Computed values

Calculations on tetragonal Ba$_{2}$FeO$_{5}$ [I4mm, no. 107] (uud state) with DFT (PBEsol) yield a total magnetic moment per atom of 0.08 μ_B/atom.
With DFT (PBEsol), we obtain for tetragonal TiFeGa [I4mm, no. 107] (cell parameters taken from VFeGa) a DOS within ~0.2 eV of E$_{F}$ of 1.075 states/eV per atom, an average Fermi velocity of 1.864 10⁵ m/s, a Voigt–Reuss–Hill shear modulus of 72.74 GPa, a modulus of elasticity (Hill average) of 197.9 GPa, a stiffness matrix element C11 of 343.7 GPa and a stiffness matrix element C12 of 168.6 GPa.
With r2SCAN meta-GGA, we obtain for rhombohedral Pb$_{3}$Si$_{13}$ [R3m, no. 160] (+3% uniaxial deformation along [0001]) an average volume per atom of 23.7 A^3/atom.
With r2SCAN+rVV10, we obtain for Ag2FeCuP2O8 [P-4] (+3% uniaxial strain along [001]) a maximum local spin moment of 3.629 Bohr magnetons.
With Tersoff (force field), we obtain for beta-beryllium oxide ((001) in-plane biaxial strain of +0.5%) an average volume per atom of 8.0 A^3/atom. Experiment gives unstrained BeO (P42/mnm) a volume of 6.97 Å³/atom (diffraction).
Calculations on monoclinic C$_{6}$H$_{3}$Cl$_{3}$ [C2/c, no. 15] (at 4 gigapascals) with rVV10 yield a calculated lowest direct band-gap energy E$_{dir}$ of 3.006 eV.
With OFR2, we obtain for 1T-tantalum disulfide (-2% uniaxial deformation along [11$\bar{2}$0]) a calculated energy gap of 0.00 eV.
With HSEsol, we obtain for rhombohedral manganese orthotellurate (Mn$_{3}$TeO$_{6}$) [R$\bar{3}$, no. 148] a calculated energy gap of 1.93 eV. In the lab, it shows an optical gap of 2.6 eV (from a plot for an indirect gap, at room temperature, by diffuse reflectance, on a powder).